Calculated properties

We ran r2SCAN on GaCu<sub>2</sub>ScO<sub>4</sub> (space group P-3m1, No. 164) (at 6 GPa) and found that its volume is 11.4 Å³/atom.

We ran r2SCAN on NaCl-type YAs and found that its volume is 24.7 Å³/atom. Experimentally, it has a volume of 24.21 Å³/atom (diffraction).

When B2 MoTa is calculated with AM05, the volume is 16.3 Å³/atom.

We ran PBE+D3(BJ) on W<sub>4</sub>S<sub>7</sub>Se (space group Pm, No. 6) and found that its volume is 17.7 Å³/atom.

We ran PBE on Zr<sub>3</sub>Hf<sub>2</sub>O<sub>10</sub> (space group I4/mmm, No. 139) (+3% biaxial strain in the (001) plane) and found that its volume is 11.6 Å³/atom.

When AlCu<sub>2</sub>Ni (space group F-43m, No. 216) is calculated with LAK, the volume is 12.2 Å³/atom.

When MnTe (space group P6<sub>3</sub>/mmc, No. 194) (at 6 GPa) is calculated with PET-OMat-S (machine-learned potential) (remark: doubtful: it relaxed to a cell whose proportions differ from the given one's by over 8%), the volume is 20.6 Å³/atom. Experiment gives MnTe (Fm-3m) at ambient pressure a volume of 26.73 Å³/atom (diffraction).

When AsSb<sub>3</sub>STe<sub>5</sub> (space group R3m, No. 160) is calculated with MACE-MPA-0+D3(BJ) (machine-learned potential), the volume is 28.7 Å³/atom.

We ran r2SCAN on Al<sub>2</sub>Ga<sub>2</sub>N<sub>2</sub>AsP (space group P2, No. 3) (+1% biaxial strain in the (001) plane) and found that its volume is 15.8 Å³/atom.

When Zn<sub>3</sub>CdS<sub>2</sub>Te<sub>2</sub> (space group Cmm2, No. 35) (+1% biaxial strain in the (010) plane) is calculated with PBE+D3, the volume is 26.1 Å³/atom.

We ran r2SCAN on Na2PtC2 (space group P-3m1) and found that its volume is 18.1 Å³/atom.

We ran r2SCAN on Ni<sub>3</sub>CoGeSi<sub>3</sub> (space group Pm, No. 6) (+3% biaxial strain in the (010) plane) and found that its volume is 12.3 Å³/atom.

When NbCrN2 (space group P-6m2) is calculated with MACE-MPA-0 (machine-learned potential), the volume is 9.8 Å³/atom.

We ran PBEsol on NbAs (space group I4<sub>1</sub>md, No. 109) and found that its volume is 17.1 Å³/atom. As measured, it has a volume of 17.39 Å³/atom (diffraction).

We ran revPBE on Mo<sub>2</sub>WTa (space group P2/m, No. 10) and found that its volume is 16.6 Å³/atom.

When CdTe (+0.75% biaxial strain in the (001) plane) is calculated with r²SCAN+D3(BJ), the volume is 34.5 Å³/atom. When unstrained CdTe (F-43m) is measured, the volume is 34.01 Å³/atom (diffraction).

When SnSi<sub>3</sub>O<sub>8</sub> (space group C2, No. 5) is calculated with LDA, the volume is 14.2 Å³/atom.

When Cd<sub>5</sub>SeTe<sub>4</sub> (space group C2/m, No. 12) is calculated with PET-OMat-S (machine-learned potential), the volume is 28.0 Å³/atom.

We ran PET-OMat-S (machine-learned potential) on Zr<sub>2</sub>GeSi<sub>3</sub> (space group C2, No. 5) and found that its volume is 17.2 Å³/atom.

We ran PET-MAD-S 1.6 (machine-learned potential) on Ru2HgSi (space group P4/mmm) (-1.2% uniaxial strain along [110]) and found that its volume is 14.5 Å³/atom.

When LuAlO<sub>3</sub> (space group P3m1, No. 156) is calculated with MACE-MPA-0 (machine-learned potential), the volume is 12.4 Å³/atom.

When LiAgO (space group I4/mmm) is calculated with MACE-MPA-0+D3(BJ) (machine-learned potential), the volume is 13.2 Å³/atom.

We ran PBEsol on Tc<sub>4</sub>MgO<sub>8</sub> (space group R-3m, No. 166) and found that its volume is 10.9 Å³/atom.

When BiMnK (space group P4/nmm, No. 129) is calculated with CHGNet 0.3.0 (machine-learned potential), the volume is 33.0 Å³/atom.

When TaKO<sub>3</sub> (space group R3m, No. 160) is calculated with PBE, the volume is 13.1 Å³/atom. When TaKO3 (Pm-3m) is measured, the volume is 12.69 Å³/atom (298 K, diffraction).

When Bi (space group Pmma) (started as P2/m) is calculated with PBEsol, the volume is 33.2 Å³/atom. In the lab, Bi (R-3m) shows a volume of 35.38 Å³/atom (diffraction).

When Rh<sub>3</sub>V (space group Pm-3m, No. 221) is calculated with LDA, the volume is 13.0 Å³/atom. As measured, Rh3V (Pm-3m) has a volume of 13.66 Å³/atom (diffraction).

When InGaN2 (space group P3m1) (+2.4% uniaxial strain along [0001]) is calculated with PBEsol, the volume is 13.6 Å³/atom.

When Al<sub>4</sub>RhNi<sub>2</sub>Co (space group Fmm2, No. 42) is calculated with PBEsol, the volume is 12.0 Å³/atom.

When MoNb<sub>5</sub>N<sub>6</sub> (space group Amm2, No. 38) (+2% uniaxial strain along [010]) is calculated with PET-OMAD-S (machine-learned potential), the volume is 10.4 Å³/atom.

When Hg<sub>3</sub>AsBi (space group Cmme, No. 67) is calculated with AM05 (remark: doubtful: it relaxed to a cell whose proportions differ from the given one's by over 8%), the volume is 25.9 Å³/atom.

We ran PBE+D3(BJ) on AlBAs<sub>2</sub> (space group Amm2, No. 38) and found that its volume is 20.8 Å³/atom.